formula & symmetry & theory & elastic constant C33 [GPa] & elastic constant C44 [GPa] & elastic constant C66 [GPa] & experimental value \\
\hline
rock-salt niobium(IV) carbide & - & HSE06+D3 & 816 & 202 & 202 & C44 = 150 GPa (rock salt, single crystal) \\
fcc iridium & Fm-3m & r²SCAN+rVV10 & 655 & 288 & 288 & C44 = 270 GPa (0 K) \\
L12 Cu3Au & Pm-3m & optB86b-vdW & 191 & 69.9 & 69.9 & C44 = 66.3 GPa (single crystal) \\
chalcopyrite copper gallium selenide & - & SCAN & 96.1 & 43.9 & 45.8 & - \\
Ca$_{3}$Cr$_{2}$Si$_{3}$O$_{12}$ & Ia-3d & HSE & 309 & 86.8 & 86.8 & C44 = 84 GPa (uvarovite, garnet, single crystal, 298 K) \\
fluorite-type strontium difluoride & - & LDA & 140 & 35.9 & 35.9 & C44 = 30.4 GPa (single crystal) \\
B3 aluminium antimonide & - & PBE+D3 & 81.3 & 38.0 & 38.0 & C44 = 41.3 GPa (ZnS type, single crystal, adiabatic) \\
Co$_{3}$Al$_{2}$Si$_{3}$O$_{12}$ & Ia-3d & GGA-PBEsol & 298 & 83.9 & 83.9 & - \\
cubic perovskite potassium niobium oxide & - & LAK & 408 & 100 & 100 & C44 = 90 GPa (cubic, high-temperature cubic phase) \\
alpha-BiBO & C2 & vdW-DF2 & 113 & 14.4 & 65.2 & - \\
B2 nickel monoaluminide & - & r²SCAN+D4 & 240 & 140 & 140 & C44 = 116.8 GPa (single crystal) \\
rhombohedral bismuth triselenide & R-3m & OFR2 & 28.6 & 16.1 & 29.0 & - \\
H-phase Ti$_{2}$AlC & - & HSE & 304 & 124 & 138 & - \\
Si$_{2}$ON$_{2}$ (disilicon dinitride oxide) & Cmc2$_{1}$ & r²SCAN+rVV10 & 335 & 144 & 78.3 & - \\
B2 YMg & Pm-3m & revPBE+D3 & 53.6 & 42.9 & 42.9 & C44 = 39 GPa \\
bcc vanadium metal & - & revPBE+D3 & 311 & 27.4 & 27.4 & C44 = 42.6 GPa (bcc, 298 K) \\